Simulation summary

According to r²SCAN, substitutional Pt on the Au site in AuVTi2 (space group P4/mmm) (sublattice concentration 1/8) has a length of lattice vector a of 3.162 Å, a cell parameter along the c axis of 6.289 Å, a mean distance between the dopant and its 14 nearest neighbours of 2.935 Å and a ΔV/V (per-atom volumes) of -0.585 %. According to DFT-LDA, the (11-20) surface of CuH (space group P63mc) (4.2 Å film) has an E_vac − E_VBM of 4.92 eV. According to GGA-PBEsol, a neutral Ta-on-Mo antisite defect (next to 1 Mo and 7 Ta) in Mo3Ta4 (space group R-3m) (Mo-rich environment, 28 atoms per supercell) has an E_form of 0.80 eV. According to r²SCAN, InZnCo2Ir2Ti2 (space group P-4m2) has an average DOS within approximately ±0.4 eV of the Fermi level of 0.403 states/eV per atom, an electron spin polarization in an energy window around EF of 31.63 % and a largest single-site spin moment (m_max) of 1.249 Bohr magnetons. According to GGA-PBEsol, a neutral Si vacancy in Ta4AlSi (space group P4/mcc) (24-atom cell) has an average DOS within approximately ±0.4 eV of the Fermi level of 0.632 states/eV per atom. At the HISS+SOC level, the ordered Rb0.8K0.2F (100) surface (space group I4/mmm) (slab thickness = 7.9 Å) shows a calculated lowest direct band-gap energy E_dir of 7.018 eV. At the HSEsol level, the Ni3Ca2O8 (110) surface (space group C2/m) (slab thickness = 5.0 Å) shows an E_vac − E_VBM of 6.38 eV. At the r²SCAN level, AuAgSr2O4 (space group C2/m) shows a length of lattice vector a of 7.262 Å, a b of 9.528 Å and a cell parameter along the c axis of 3.612 Å. At the AM05 level, a neutral Sr-site vacancy in AlTiSr2O6 (space group Fm-3m) (simulation box of 40 atoms) shows an average DOS within approximately ±0.4 eV of the Fermi level of 0.651 states/eV per atom. According to HSE, substitutional Ge on the In site in wolframite-type VInO4 (sublattice concentration 1/4) has a length of lattice vector a of 4.685 Å, a b of 5.751 Å, a cell parameter along the c axis of 4.839 Å, a mean distance between the dopant and its 6 nearest neighbours of 2.089 Å and a ΔV/V (per-atom volumes) of -0.384 %. At the vdW-DF-C09 level, the PtMg2Sr (001) surface (space group Cmcm) (slab thickness = 8.1 Å) (remark: doubtful: it includes the strain energy of another functional's geometry) shows an E_surf of 1.03 J m-2. At the GGA-PBEsol level, Cs2UBr6 (space group Fm-3m) shows a length of lattice vector a of 11.00 Å, a calculated density of 4.903 g/cm^3, a ⟨dNN⟩ of 3.003 Å and an average Br nearest-neighbor distance of 2.750 Å. Measurements on it find a = 11.07 Å (X-ray powder diffraction). At the vdW-DF2 level, a neutral Hg-on-Zn antisite defect (next to 2 Se and 2 Te) in Zn5HgSe2Te4 (space group P3) (simulation box of 36 atoms) shows a calculated maximum gap around the Fermi energy of 0.367 eV and a calculated ε(lowest unoccupied) − ε(highest occupied) of 0.367 eV. According to r²SCAN, a neutral Ir-on-Ta antisite defect in Ir9Ta2Zr (space group P4/mmm) (simulation box of 24 atoms) has an avg. 1NN radial relaxation around the defect (+ outward, − inward) of -0.018 Å and a largest displacement magnitude among host-lattice atoms of 0.030 Å. At the MVS level, a sheet of Hf3TiS4Se4 (space group Cm) (1 layer) shows a hole eff. mass (directional harmonic avg.) of 0.215 m_e. At the SOGGA level, Ag6Nb2Ta (space group R-3m) shows a mean atomic volume of 16.4 Å^3/atom.